Computed values

MoN in P6_3/mmc, #194, (0001) in-plane biaxial strain of -1.6% by PET-OMAD-S (machine-learned potential) => volume per atom 9.6 Å³/atom [experiment: unstrained MoN (P63mc): volume 10.01 Å³/atom (diffraction)]
ordered Ge0.625Si0.375 in P3m1, #156 by GFN1-xTB (tight binding) => volume per atom 23.4 Å³/atom
ZnBiF6 in R-3, #148 by PET-MAD-S 1.6 (machine-learned potential) (remark: doubtful: it relaxed to a cell whose proportions differ from the given one's by over 8%) => volume per atom 14.6 Å³/atom
HfZrMo2N4 in Pmm2, #25, (001) in-plane biaxial strain of +2% by SevenNet-0 (machine-learned potential) => volume per atom 11.3 Å³/atom
SrMn2P2O8 in P-3, #147 by PBE+U => volume per atom 15.5 Å³/atom
Hg2SeTe in P-4m2 by DFT-LDA => volume per atom 31.0 Å³/atom
Pb2ScTaO6 in P4/mmm, at 8 GPa by PET-OMAD-S (machine-learned potential) => volume per atom 12.7 Å³/atom
SrPbBr4 in P4/nmm, #129 by PET-MAD-S 1.6+D3(BJ) (machine-learned potential) => volume per atom 32.1 Å³/atom